- CaPbZrTiO6 [Pm, no. 6], under biaxial strain of +3% in the (010) plane, other dimensions fixed: MACE-MPA-0+D3(BJ) (machine-learned potential) E_strained − E_unstrained 13.76 meV atom⁻¹, average of the two in-plane principal stresses (tension taken as positive) 4.825 GPa
- WN2 [Fd-3m]: DFT-PBE electron effective mass 0.15 m0
- perovskite KNiF3: DFT-PBE (remark: not the ground state) largest local spin magnetic moment μ_spin 1.827 μB [expt.: ordered moment = 2.2 μB (cubic, for Ni, 4.2 K)]
- InGa7P5As3 [Cm]: DFT-PBE unit-cell edge length a 26.21 angstrom, unit-cell edge length b 3.996 angstrom, c 6.927 angstrom, ρ_calc 4.515 g cm⁻³, avg. NN distance r_NN 2.413 angstrom, conventional unit-cell parameter β 95.06 °
- PbGe2Si7 [R3m, no. 160]: DFT-PBEsol volume per atom 22.1 Å^3/atom
- CoPt3Ni2Cu6 [Pmm2, no. 25]: PET-OMat-S (machine-learned potential) lowest Γ-point phonon frequency excluding acoustic modes (imaginary reported as negative) 40.80 cm⁻¹
- SnHgS2 [R3m, no. 160]: rev-vdW-DF2 electron effective mass 0.23 m0
- FeCo2Pd [Pmmm]: PET-OMat-S (machine-learned potential) ΔH_f 0.05 eV/atom
- CdZn5S6 [P3m1, no. 156], +1% (0001) biaxial strain: DFT-PBE directionally averaged hole effective mass (harmonic mean) 0.557 m0, E_strained − E_unstrained 1.412 meV atom⁻¹, average of the two in-plane principal stresses (tension taken as positive) 1.250 GPa
- Ti3GeO8 [Cmmm, no. 65], -1.2% (010) biaxial strain: DFT-PBE volume per atom 10.2 Å^3/atom
- GaScO3 [R-3, no. 148]: DFT-PBEsol volume per atom 10.6 Å^3/atom
- Mg6ZnS7 [I-4m2]: MACE-MPA-0 (machine-learned potential) elastic modulus C44 29.10 GPa
- Pb2ZrSnO6 [P4mm, no. 99], ε_[001] = -3.6%, uniaxial: DFT-PBE electron effective mass 0.32 m0
- BaNiAlF7 [C2/c, no. 15]: PBE+U ΔH_f -3.49 eV/atom
- ordered Ge0.5Si0.5O2 [P-3m1, no. 164]: DFT-r2SCAN computed minimum direct band gap 4.428 eV
- RuCo2PtSi8 [Pmmm, no. 47]: MACE-MPA-0 (machine-learned potential) Hill shear modulus 33.28 GPa, Young's modulus (Voigt–Reuss–Hill average) 93.39 GPa
- Fe3Cu5 [P4mm, no. 99]: DFT-PBEsol ρ_calc 8.892 g cm⁻³, avg. NN distance r_NN 2.494 angstrom, unit-cell edge length a 3.542 angstrom, c 7.222 angstrom, Cu-site bond distance averaged over the first neighbor shell 2.591 angstrom
- HfZrSi3Ge [Cm, no. 8]: PET-OMat-S (machine-learned potential) lowest Γ-point phonon frequency excluding acoustic modes (imaginary reported as negative) 97.69 cm⁻¹
- ordered Cd0.5Zn0.5S [P3m1, no. 156], +1.5% (11-20) biaxial strain: Stillinger-Weber (force field) volume per atom 22.6 Å^3/atom
- CuSnS2 [P4mm, no. 99]: DFT (LDA) lowest Γ-point phonon frequency excluding acoustic modes (imaginary reported as negative) 65.18 cm⁻¹
- Ga2InBi3 [P-3m1]: DFT-r2SCAN DOS near E_F (about ±0.2 eV) 0.460 states/eV per atom
- CsLaSn2S6 [P4/mmm, no. 123]: DFT (LDA) DOS near E_F (about ±0.2 eV) 0.181 states/eV per atom
- Mg [I4/mmm, no. 139]: DFT (LDA) volume per atom 21.6 Å^3/atom [expt.: Mg (P63/mmc): volume = 23.24 Å³/atom (diffraction)]
- Pb3ZrTi2O9 [Pmm2, no. 25], +2% (001) biaxial strain: DFT-HSE06 computed band gap 3.38 eV